DFT results

At the DFT-PBEsol level, PtZr3S6Se2 (R-3m) (-1.6% uniaxial strain along [0001]) shows a volume of 22.0 Å³ per atom.
At the PET-OMat-S (machine-learned potential) level, Gd2CN2O2 (P-3m1, #164) (+0.75% (0001) biaxial strain) shows a volume of 14.9 Å³ per atom.
At the DFT-r2SCAN level, LuBiO4 (P2/c, #13) shows a volume of 12.7 Å³ per atom.
According to DFT-PBEsol, lead (I4/mmm, #139) has a volume of 30.0 Å³ per atom. As measured, Pb (Fm-3m) has a volume of 30.32 Å³/atom (diffraction).
According to MACE-MPA-0 (machine-learned potential), rosiaite-type lead metaantimonate (-1.5% (0001) biaxial strain) has a volume of 15.0 Å³ per atom. Experimentally, unstrained PbSb2O6 (P-31m) has a volume of 14.49 Å³/atom (diffraction).
According to DFT-HSE06, tetragonal strontium tungstate has a volume of 14.9 Å³ per atom.
According to r²SCAN+rVV10, Xe (Fm-3m) has a volume of 57.3 Å³ per atom.
According to MACE-MPA-0 (machine-learned potential), manganese aluminum (P4/mmm, #123) (-0.75% uniaxial deformation along [001]) has a volume of 13.3 Å³ per atom.